DFT results

With r²SCAN+D3(BJ), we obtain for YHBrI (P63mc) (+2% uniaxial strain along [0001]) a lowest zone-center optical phonon frequency (negative if imaginary) of 13.48 cm⁻¹.
With MACE-MPA-0 (machine-learned potential), we obtain for GaNi₂Ge (P6₃/mmc) a lowest zone-center optical phonon frequency (negative if imaginary) of 28.16 cm⁻¹.
With PBEsol, we obtain for NbTaTi (P3m1) a lowest zone-center optical phonon frequency (negative if imaginary) of 124.7 cm⁻¹, a phonon contribution to the basal-plane electrical resistivity at room temperature of 62.26 μΩ-cm, a c-axis resistivity due to electron-phonon scattering at room temperature of 35.15 μΩ-cm, an electron-phonon coupling strength λ of 1.270 and an average distance an electron travels between collisions at room temperature of 1.665 nm. In experiments on NbTaTi (alloy, Im-3m), the electron–phonon coupling constant is 0.91 (by McMillan's formula, from measured Tc and Debye temperature).
Calculations on MoTa₂Ti (Fm3̄m) with optB88-vdW yield a lowest zone-center optical phonon frequency (negative if imaginary) of 109.8 cm⁻¹.
With r²SCAN, we obtain for Cu3VSe3Te (R3m) a lowest zone-center optical phonon frequency (negative if imaginary) of 71.16 cm⁻¹, a mean κ_lat (T = 300 K) of 6.125 W/(m·K), a phonon thermal conductivity κph in the plane normal to c at room temperature of 6.032 W/(m·K), a κL,c(300 K) of 6.310 W/(m·K) and an average lattice thermal conductivity of the isotopically pure crystal at room temperature of 6.251 W/(m·K).
With PBEsol, we obtain for NiCoGe₄ (R3̄m) (at 5 GPa) a lowest zone-center optical phonon frequency (negative if imaginary) of 78.60 cm⁻¹.
With vdW-DF2, we obtain for Sn₂MnCr₃ (P4mm) a lowest zone-center optical phonon frequency (negative if imaginary) of 82.91 cm⁻¹.
Calculations on Ga4PAsSb2 (Pmm2) (+0.75% uniaxial strain along [010]) with r²SCAN yield a lowest zone-center optical phonon frequency (negative if imaginary) of 59.30 cm⁻¹.